Na3As-type sodium antimonide, 6 GPa
functional: r2SCAN
volume: 24 Å³/atom
expt.: Na3Sb (P63/mmc) at ambient pressure: volume 29.48 Å³/atom (diffraction)

Ge3 Sn1 [No. 186], -1% biaxial strain parallel to (0001)
functional: MACE-MPA-0 (machine-learned potential)
volume: 26 Å³/atom

rock-salt lutetium monosulfide
functional: SevenNet-l3i5 (machine-learned potential)
volume: 19 Å³/atom
expt.: volume 18.82 Å³/atom (diffraction)

Hf2SiNb2N5 [Immm]
functional: PBEsol
volume: 10 Å³/atom

Ag1 Au1 Cd6 [No. 166]
functional: PET-OMat-S (machine-learned potential)
volume: 21 Å³/atom

Mo1 S2 Se2 Ta1 [No. 156]
functional: PBE+D3(BJ)
volume: 19 Å³/atom

S1 Se1 Sn4 Te2 [No. 6]
functional: PET-OMAD-S (machine-learned potential)
volume: 28 Å³/atom

lithium disilicate [No. 37], +1% biaxial strain parallel to (001)
functional: PBEsol
volume: 12 Å³/atom
expt.: unstrained Li2Si2O5 (Ccc2): volume 11.23 Å³/atom (293 K, diffraction)